Computed values

formula & space group & case & functional & V/N [Å³ per atom] & lab value \\
\hline
FeVO4 & Cmmm, No. 65 & - & SevenNet-0 (machine-learned potential) & 10.5 & FeVO4 (Cmcm): volume = 11.86 Å³/atom (diffraction) \\
MnFeCo2Ni4 & C2/m & -1.2% uniaxial strain along [001] & DFT (PBEsol) & 10.6 & - \\